DFT results

| Crystal | Symmetry | System | Theory | Remark | Largest spin moment on one atom [μB] | experiment |
|---|---|---|---|---|---|---|
| MoO$_{2}$Cl$_{2}$ | Cc | neutral interstitial molybdenum (Mo$_{\mathrm{i}}$), 30-atom cell | HISS | doubtful: the result may have an error that comes from the set-up or the analysis | 2.036 | - |
| double perovskite Sr$_{2}$AlNbO$_{6}$ | - | indium incorporated on the niobium sublattice (In$_{\mathrm{Nb}}$), 1 in 4 | r2SCAN+D3(BJ) | - | 0.156 | - |
| MnGa$_{2}$O$_{4}$ (010) | C2/m | 6.0 Å film | DFT (r2SCAN) | not the ground state | 4.325 | - |
| NiSbO$_{2}$ (110) | C222$_{1}$ | 8.8 Å film | PBEsol+U | - | 0.987 | - |
| Y$_{2}$H$_{2}$ClI$_{3}$ | P3m1 | neutral yttrium vacancy (V$_{\mathrm{Y}}$) (site 1 of 2), 32-atom cell | MS1 | - | 0.247 | - |
| TaMnTe$_{2}$ | - | neutral tellurium vacancy (V$_{\mathrm{Te}}$) (4-fold site) in a sheet, 32-atom cell | HSEsol | - | 3.558 | - |
| MgV$_{2}$O$_{4}$ | I4$_{1}$/amd | - | r2SCAN+D3(BJ)-ATM | - | 1.553 | ordered moment 0.7 μB (for V, neutron diffraction) |
| AgMnInTe$_{3}$ | P1 | - | TASK | - | 4.502 | - |
| Cu2NiO3 | Pmmn | (010) surface, 4.7 Å film | HSEsol | not the ground state; doubtful | 1.476 | - |
| CoNiCuAl3 | P4mm | (110) surface, 6.1 Å film | DFT-PBEsol | doubtful | 0.386 | - |
| CsAgRuBr3Cl3 | P1 | - | DFT (r2SCAN) | doubtful: the cells may be in different spin or electronic states, so their differences needn't come from the stated change | 1.272 | - |
| NiC2O4 | P21/c | - | r2SCAN+rVV10 | not the ground state | 1.710 | - |
| HCrO$_{2}$ | Cc | - | optB86b-vdW+U | - | 2.966 | - |
| YNiF$_{5}$ | C2/c | - | r2SCAN+rVV10 | not the ground state | 1.764 | - |
| tetragonal K2TlFeO4 | #82 | - | PBEsol+U | not the ground state | 3.676 | - |
| Ni$_{2}$GeO$_{4}$ | I4$_{1}$/amd | - | DFT (r2SCAN) | - | 1.658 | Ni2GeO4 (spinel, Fd-3m): ordered moment 2.2 μB (for Ni, neutron diffraction) |
| K$_{2}$NaCrH$_{6}$ (110) | Fm$\bar{3}$m | 5.7 Å film | GAM | - | 3.127 | - |
| NiVO$_{4}$ | C2/c | - | DFT (r2SCAN) | - | 0.905 | - |
| Ni$_{2}$AsPO$_{8}$ | Imm2 | - | hybrid DFT (HSE06) | - | 1.115 | - |
| La$_{2}$Mn$_{2}$O$_{3}$Se$_{2}$ (100) | I4/mmm | 4.0 Å film | WC | not the ground state | 4.464 | - |
| UPS (100) | P4/nmm | 9.3 Å film | HISS | - | 2.427 | - |
| Ag$_{2}$Cu$_{2}$TeO$_{6}$ (010) | C2/m | 4.4 Å film | HSEsol | not the ground state | 0.654 | - |
| Co5Pd2 | C2/m | (100) surface, 8.4 Å film | hybrid DFT (HSE06) | doubtful: the cells may be in different spin or electronic states, so their differences needn't come from the stated change | 2.328 | - |
| RbGdSe$_{2}$ | R$\bar{3}$m | - | DFT (r2SCAN) | - | 7.023 | - |